Simulation summary

crystal  space group  case  functional  remark  result  experimental value
lanthanum hafnate pyrochlore  -  -  PBEsol  doubtful  hole effective mass (harmonic mean over directions) 0.758 m₀  -
In₂Ga₂SSe₃  P3m1, trigonal  -  SevenNet-0+D3(BJ) (machine-learned potential)  -  K0 32 GPa  -
zinc-blende AlP  F-43m  +2% biaxial strain in the (001) plane, other dimensions held  PBE+D3  -  average ε∞ 8.190; static refractive index n(0) averaged over directions 2.862; birefringence Δn (ne − no) -0.019  unstrained AlP (F-43m): electronic permittivity 7.54; unstrained AlP (zincblende, F-43m): refractive index 3 (300 K)
RuCoNiSi₆  P3m1, trigonal  +0.75% biaxial strain parallel to (0001)  LDA  -  mean atomic volume 13.2 Å3/atom  -
CaMnSO₂  P4/mmm, tetragonal  -  revTPSS  -  mean density of states in a window of roughly ±0.4 eV centred on EF 0.251 states/eV per atom; maximum spin magnetic moment on a single atom 2.403 μ_B  -
GeSi₃O₈  Cmmm, orthorhombic  -2.25% strain along the [010] axis, no transverse cell relaxation  PBE  -  me* 0.42 m₀  -
Re₃B  Cmcm, orthorhombic  -0.75% biaxial strain parallel to (001)  LDA  -  mean density of states in a window of roughly ±0.2 eV centred on EF 0.556 states/eV per atom; E_strained − E_unstrained 2.563 meV atom⁻¹; mean in-plane normal stress in the tension-positive convention -4.621 GPa  -
TaNbSSe₃  P3m1, trigonal  -  r2SCAN  doubtful  mean density of states in a window of roughly ±0.4 eV centred on EF 0.655 states/eV per atom  -
Pt5InP  P4/mmm  -1.5% biaxial strain in the (001) plane  PBEsol  -  calculated Eg 0.00 eV  -
ZrSiO  P4/nmm, tetragonal  -  PBEsol  -  mean density of states in a window of roughly ±0.2 eV centred on EF 0.206 states/eV per atom; Voigt–Reuss–Hill shear modulus 121.4 GPa; E_VRH 299.2 GPa; C11 336.9 GPa; C12 115.0 GPa; C13 86.40 GPa  -
GeSiCSn  Cm, monoclinic  -  PBE  -  mean density of states in a window of roughly ±0.2 eV centred on EF 0.284 states/eV per atom  -
Ga4Al4As7Sb  Pm  -3% uniaxial strain along [001]  PBEsol  -  me* 0.06 m₀  -
SnGeInSb₃Te₈  Pm, monoclinic  -  PBEsol  -  ΔHf -0.07 eV/atom  -
CrTiNbN₃  P-3m1, trigonal  uniaxial strain ε = +3.6% along [0001]  RPBE  -  mean density of states in a window of roughly ±0.4 eV centred on EF 0.460 states/eV per atom; degree of spin polarisation around EF 8.28 %; maximum spin magnetic moment on a single atom 2.400 μ_B  -
MgZn₃O₄  P3m1, trigonal  in the CdZn₃O₄ lattice  PBE  -  average distance from each atom to its closest neighbor 2.051 Å; average distance from the Mg site to its 4 nearest neighbors 2.047 Å  -
Sn4S5Se3  P3m1  -  PBE+D3(BJ)  -  mean atomic volume 23.7 Å3/atom  -
LiCr₃O₈  Pnnm, orthorhombic  uniaxial strain ε = +1% along [001]  r2SCAN  not the ground state  mean atomic volume 11.6 Å3/atom  -
HFeSe₂  Cmcm, orthorhombic  -  r2SCAN  doubtful: it includes the strain energy of another functional's geometry  ΔHf 0.02 eV/atom  -
AgTl  P4/mmm  -  PET-OMat-S (machine-learned potential)  doubtful: it relaxed to a cell whose proportions differ from the given one's by over 8%  ΔHf 0.14 eV/atom  -
AlBN₂  P-6m2, hexagonal  2 GPa  r2SCAN  -  me* 0.72 m₀  -
Ir6AgNi  P-6m2  -  PBEsol  -  mean density of states in a window of roughly ±0.2 eV centred on EF 1.741 states/eV per atom; degree of spin polarisation around EF -11.42 %; maximum spin magnetic moment on a single atom 0.557 μ_B  -
MgSnO₂  Imma, orthorhombic  uniaxial strain ε = +1.5% along [010]  HSE06@PBE  -  calculated direct band gap 2.579 eV  -
Ru₃Ni  Cmc2₁, orthorhombic  uniaxial strain ε = -1% along [001]  PET-OMat-S (machine-learned potential)  -  mean atomic volume 13.1 Å3/atom  -
MgSiAs2  Pna21  -  PBE  -  softest optical mode frequency at q = 0 (negative if unstable) 60.30 cm^-1  -
germanium  I4/mmm, tetragonal  -  Tersoff (force field)  -  C44 51.53 GPa; Voigt-Reuss-Hill Poisson ratio ν_VRH 0.245; calculated Vickers hardness (empirical relation) 6.358 GPa; longitudinal acoustic velocity (polycrystalline average) 4.997 km/s; polycrystalline shear wave velocity 2.905 km/s; Debye temperature from elastic wave velocities 331.9 K  Ge (Fd-3m): microindentation hardness 800 kgf/mm² (single crystal), longitudinal speed of sound 5.4 km/s, transverse speed of sound 3.1 km/s (293 K); Ge (diamond, Fd-3m): Poisson's ratio 0.27 (300 K), Debye temperature 370 K
BaSrZr₂O₆  Amm2, orthorhombic  -  LDA  doubtful: it includes the strain energy of another functional's geometry  energy per atom referenced to the Pmm2 atomic arrangement -6.719 meV atom⁻¹  -
PtCo3SnS2  R-3m  -1.6% uniaxial strain along [0001]  PBEsol  doubtful  mean density of states in a window of roughly ±0.2 eV centred on EF 0.871 states/eV per atom; degree of spin polarisation around EF -8.32 %  -
WSTe  P6₃mc, hexagonal  -  SCAN  doubtful: it includes the strain energy of another functional's geometry  ΔHf -0.38 eV/atom  -
rock-salt sodium bromide  -  -1.2% biaxial strain parallel to (001)  PBE  -  calculated Eg 4.12 eV  unstrained NaBr (Fm-3m): band gap 7.7 eV (single crystal)
KRbMn2F6  Fm-3m  +0.75% biaxial strain in the (001) plane  CHGNet 0.3.0+D3(BJ) (machine-learned potential)  -  E_strained − E_unstrained 0.630 meV atom⁻¹; mean in-plane normal stress in the tension-positive convention 0.905 GPa  -
α-silicon nitride  -  -0.5% biaxial strain parallel to (10-10)  PW91  -  calculated Eg 4.65 eV  unstrained Si3N4 (P31c): optical gap 5.6 eV (powder, diffuse reflectance edge)
W₃S₄Se₂  -  sheet  GFN1-xTB (tight binding)  -  calculated Eg 2.13 eV  -